{"compound": "hexagonal WSiC2", "space_group": "P6_3mc", "system": "P substitutional on C (4-fold site), substituted fraction x = 1/16", "method": "PET-OMat-S (machine-learned potential)", "substitution energy [eV]": -0.54}
{"compound": "hexagonal BN", "space_group": "P-6m2", "method": "DFT-LDA", "volume [Å³ per atom]": 8.7, "observed": "BN (F-43m): volume = 5.91 Å³/atom (diffraction)"}
{"compound": "Ni3Cu3Al2", "space_group": "R-3m", "system": "(11-20) surface, 6.1 Å film", "method": "DFT (PBE)", "work function [eV]": 4.80}
{"compound": "alpha-Mg3Bi2", "space_group": "P-3m1", "system": "(11-20) facet, 4.7-Å-thick slab", "method": "DFT (PBE)", "mean distance to the nearest neighbour [Å]": 2.916, "distance between the film's outermost nuclei [Å]": 3.031, "shortest distance between two atoms [Å]": 2.909}
{"compound": "trigonal Mg3Cd3S3Te2Se", "space_group": "P31m", "method": "PET-MAD-S 1.6 (machine-learned potential)", "formation energy [eV per atom]": -1.03}
{"compound": "monoclinic In6AlGaN8 (indium aluminum gallium nitride)", "space_group": "Pm", "method": "PET-MAD-S 1.6 (machine-learned potential)", "formation energy [eV per atom]": -0.33}
{"compound": "CdSnO3", "space_group": "C2/m", "system": "(001) surface, 21.1 Å film", "method": "DFT (PBE)", "electron affinity [eV]": 6.01}
{"compound": "CdI2-type PtSe2", "system": "nanosheet, 5 layers thick", "method": "DFT (PBE)", "density of states within about 0.2 eV of the Fermi level [states/eV per atom]": 0.208}
{"compound": "orthorhombic ZrTi3Si8 (zirconium titanium silicide)", "space_group": "Amm2", "system": "neutral Si-site vacancy (next to 4 Si, 3 Ti and 1 Zr), 36-atom supercell", "method": "DFT (PBEsol)", "density of states within about 0.4 eV of the Fermi level [states/eV per atom]": 0.300}
{"compound": "monoclinic Sc2InN3 (scandium indium nitride)", "space_group": "C2/m", "method": "DFT (PBEsol)", "volume [Å³ per atom]": 11.6}
{"compound": "Heusler LiAg2Sn", "system": "Hf substitutional on Sn, substituted fraction x = 1/8", "method": "rSCAN", "remark": "doubtful: it includes the strain energy of another functional's geometry", "substitution energy [eV]": 1.72}
{"compound": "Zr2TiSe6", "system": "neutral Zr vacancy in a sheet, 36-atom cell, from the pure elements", "method": "DFT (PBE)", "remark": "doubtful", "formation energy [eV]": 6.75}
{"compound": "trigonal LiTi3S6 (lithium titanium sulfide)", "space_group": "P-3m1", "system": "neutral Ti-site vacancy (site 1 of 2), 30-atom supercell, referenced to the pure elements", "method": "AM05", "remark": "doubtful: it includes the strain energy of another functional's geometry", "formation energy [eV]": 7.57}
{"compound": "wurtzite MgSe", "space_group": "P63mc", "system": "(11-20) surface, 8.4 Å film", "method": "DFT (PBEsol)", "ionization potential [eV]": 6.35}
{"compound": "cubic PdAsSe", "space_group": "P2_13", "system": "(110) facet, 8.6-Å-thick slab", "method": "DFT (PBEsol)", "density of states within about 0.2 eV of the Fermi level [states/eV per atom]": 0.437}
{"compound": "cubic Li8Na4Hg3Pb intermetallic", "space_group": "Pm-3m", "method": "DFT (PBEsol)", "density of states within about 0.4 eV of the Fermi level [states/eV per atom]": 0.465}
{"compound": "orthorhombic In3GaAs3Bi", "space_group": "Amm2", "system": "Se substitutional on As (next to 2 Ga and 2 In), substituted fraction x = 1/12", "method": "DFT (PBE)", "remark": "doubtful: it includes the strain energy of another functional's geometry", "substitution energy [eV]": -0.34}
{"compound": "trigonal VCo2Si6 (vanadium cobalt silicide)", "space_group": "P-3m1", "system": "As substitutional on Si (next to 1 Co, 3 Si and 3 V), substituted fraction x = 1/24", "method": "DFT (PBE)", "substitution energy [eV]": 0.35}
{"compound": "trigonal Ge5SiC2", "space_group": "P3m1", "system": "(11-20) facet, 7.2-Å-thick slab", "method": "DFT (PBE)", "electron affinity [eV]": 4.26}
{"compound": "monoclinic Li4La4SiGe5", "space_group": "Cm", "method": "PET-MAD-S 1.6 (machine-learned potential)", "transverse speed of sound in a polycrystal [km/s]": 2.695, "elastic Debye temperature [K]": 318.5}
{"compound": "trigonal W2SSe3", "space_group": "P3m1", "system": "neutral S antisite on the W site (next to 3 S and 3 Se), 24-atom supercell", "method": "r²SCAN+rVV10", "remark": "doubtful: the moment doesn't fit the electron count, so bands are partly filled on this k-mesh", "net spin moment of the cell [μB]": 0.520, "largest spin moment on one atom [μB]": 0.081}
{"compound": "monoclinic Hg4ZnTe5 (mercury zinc telluride)", "space_group": "Cm", "system": "neutral Hg-site vacancy (site 3 of 4), 30-atom supercell", "method": "PBEsol+D3(BJ)", "calculated gap between filled and empty levels [eV]": 0.000}
{"compound": "orthorhombic InGa4As3Sb2", "space_group": "Imm2", "system": "(010) facet, 8.5-Å-thick slab", "method": "DFT (PBE)", "surface energy [J/m²]": 0.46}
{"compound": "rhombohedral InGaAl2Se6 (indium gallium aluminum selenide)", "space_group": "R3", "method": "PET-OMAD-S (machine-learned potential)", "volume [Å³ per atom]": 21.8}
{"compound": "monoclinic Ga3Al4PAs6", "space_group": "Cm", "system": "neutral As antisite on the Al site (site 1 of 4), 42-atom supercell", "method": "BLYP", "net spin moment of the cell [μB]": 0.043, "largest spin moment on one atom [μB]": 0.008}
{"compound": "rutile GeO2", "system": "neutral F interstitial, 24-atom supercell", "method": "HSE06@PBE", "calculated widest gap near the Fermi level [eV]": 3.064, "calculated gap between filled and empty levels [eV]": 3.064, "net spin moment of the cell [μB]": 1, "largest spin moment on one atom [μB]": 0.398, "observed": "undoped GeO2 (rutile, P42/mnm): band gap = 4.68 eV (10 K, optical absorption)"}
{"compound": "BSb", "space_group": "F-43m", "system": "(110) surface, 9.3 Å film", "method": "DFT (PBE)", "ionization potential [eV]": 4.69}
{"compound": "orthorhombic AuAgHg2 intermetallic", "space_group": "Pmm2", "system": "with -1.5% equibiaxial strain parallel to (001) in the ordered crystal's frame", "method": "DFT (PBEsol)", "lattice constant a [Å]": 3.012, "lattice constant b [Å]": 4.671, "lattice constant c [Å]": 5.314}
{"compound": "Al3InSb4", "space_group": "P-43m", "method": "PET-OMAD-S+D3(BJ) (machine-learned potential)", "transverse speed of sound in a polycrystal [km/s]": 2.382, "elastic Debye temperature [K]": 256.2}
{"compound": "hexagonal VNb2CN2", "space_group": "P-6m2", "system": "Bi substitutional on vanadium, substituted fraction x = 1/4", "method": "MACE-MPA-0 (machine-learned potential)", "substitution energy [eV]": 5.52}
{"compound": "tetragonal Na4MnN2S", "space_group": "P4/mmm", "system": "neutral S antisite on the N site, 32-atom supercell, referenced to the pure elements", "method": "MS2", "remark": "doubtful: it includes the strain energy of another functional's geometry", "formation energy [eV]": -0.96}
{"compound": "MgGeN2", "space_group": "P3m1", "system": "Fe substituting for Ge, under +2% of biaxial strain in the (0001) plane (on the ordered crystal's own axes), 1 in 9", "method": "DFT (PBEsol)", "net spin moment of the cell [μB]": 4.001, "largest spin moment on one atom [μB]": 2.847}